Computed values

formula; symmetry; system; experimental value; functional; remark; result
CaMgSiS4; Pnma, no. 62; -; -; r2SCAN+U, at the ground state's structure; -; estimated EC − E_5d(Ce³⁺) 1.19 eV
Sr9Bi3Ir8O36; R3, no. 146; -; -; r2SCAN; -; net spin moment 0.0 μ_B/atom
CePa3C4; P4/mmm, no. 123; -; -; r2SCAN+rVV10; -; calculated band gap 0.0 eV
GaTeCl; Pnnm; -; GaTeCl (phase not stated): density 4.17 g/cm³; r2SCAN+rVV10; -; "calculated density 4.49 g/cm^3; E_compound − E_competing phases -52 meV/atom; cohesive energy 3.16 eV per atom"
Mg2Sn3O8; P4332; -; -; HSE06; -; formation enthalpy -2.0 eV per atom
Sr8ZrTi6TeO24; P-1, no. 2; -; -; r2SCANh; -; net spin moment 0.0 μ_B/atom
MoGeSi; Pnma; -; -; r2SCAN; -; "modulus of rigidity 172 GPa; Young's modulus of elasticity 400 GPa"
KZr2ON2; P3m1, no. 156; -; -; r2SCAN; -; mean atomic volume 14 Å³ per atom
Hf2MnIr(110); Fm-3m, no. 225; spin-paired calculation; -; r2SCAN; -; γ_surf 2.6 J/m²
Mg27TeSe26; F-43m, no. 216; -; -; HSEsol; -; net spin moment 0.0 μ_B/atom
Sm2LuAu3Sb4; I-42d, no. 122; -; -; r2SCAN; -; "calculated density 10.52 g/cm^3; E_compound − E_competing phases 5 meV/atom"
Mg16TcSb7N24; Pm, no. 6; -; -; HSEsol; -; "bandgap calculated with spin–orbit coupling (SOC) 1.27 eV; calculated density 4.42 g/cm^3; E_compound − E_competing phases 46 meV/atom"
Nb3W2Si3C; P6_3/mcm, no. 193; -; -; r2SCAN; -; formation enthalpy -0.5 eV per atom
Ba4Pb2Ga3Ta3O18; Imm2, no. 44; -; -; r2SCAN; -; calculated band gap 4.4 eV
TaPd2; I4/mmm, no. 139; v_Pd^0, μ_Pd at the Pd-rich limit; -; LDA; -; E_f 2.5 eV
KNb2Cl9; P6_3/mmc, no. 194; -; -; evGW0; -; calculated band gap 2.3 eV
MgSc5Nb6O24; P1, no. 1; -; -; r2SCAN; -; mean atomic volume 12 Å³ per atom
CsPd4As2; R-3m, no. 166; -; -; r2SCAN; -; mean atomic volume 22 Å³ per atom
Na14Li; I4/m; (310) surface; -; r2SCAN; -; γ_surf 0.2 J/m²
ScSnO2; R-3m; -; -; r2SCAN; -; "modulus of rigidity 58 GPa; Young's modulus of elasticity 151 GPa"
CaNi35Zn44; P-1; (001) surface; -; r2SCAN; -; "meta-GGA (r2SCAN) adsorption energy for *O -0.84 eV; meta-GGA (r2SCAN) adsorption energy for *C 1.98 eV; r2SCAN adsorption energy of C relative to that of O 2.83 eV"
ScMg2; P-3m1, no. 164; H_i; -; r2SCAN; in a cell of 18 atoms; "E_bind (single H interstitial) 1.04 eV; excess volume of the cell with one added H atom over the pristine cell 3.4 Å³"
Zr12BC6N5; P-3m1, no. 164; -; -; PBEsol; -; bulk modulus 243 GPa
Na5Mg10In4GaTe20; Pmn21; -; -; r2SCAN+rVV10; -; calculated band gap 2.4 eV
Cs2Zr7Ta2C6Bi4; P-1, no. 2; -; -; r2SCAN; -; formation enthalpy -0.7 eV per atom
GaVI2Br(010); Cmcm, no. 63; -; -; HSE06, as a correction to r2SCAN+rVV10; "about 0.6 eV less on a face of like energy; the crystal distorts in a learned potential"; "E_vac − E_VBM (HSE06) 6.16 eV; E_vac − EC (HSE06) 3.81 eV"
MgAgAs-type ScAuSn; -; -; -; PBEsol; -; "modulus of rigidity 50 GPa; Young's modulus of elasticity 128 GPa"
BiTa8Nb7O40(010); Cm, no. 8; -; -; r2SCAN; -; γ_surf 1.1 J/m²
Ta5C4N; I4/m, no. 87; -; -; r2SCAN; -; "calculated density 14.54 g/cm^3; E_compound − E_competing phases 46 meV/atom; cohesive energy 8.28 eV per atom; D(EF) 0.31 per eV per atom"
Mn5O8; P6_3mc, no. 186; -; -; r2SCAN+U; -; "free energy of adsorption ΔG_ads of OH 1.00 eV; oxygen evolution overpotential η 0.93 V; free energy change from *OH to *O 2.16 eV; absolute deviation of ΔG_O − ΔG_OH from 1.6 eV 0.56 eV"
La2TeO6; P21; -; La2TeO6 (P212121): optical gap 4.3 eV (roughly, at an unstated temperature, from a diffuse-reflectance Tauc plot, on a powder), band gap 4.3 eV (powder, diffuse reflectance); HSE06; -; "calculated Eg^dir 5.03 eV; bandgap calculated with spin–orbit coupling (SOC) 5.04 eV"
GeS2; Ibam, no. 72; -; GeS2 (I-42d): volume 22.88 Å³/atom (diffraction); r2SCAN; -; mean atomic volume 28 Å³ per atom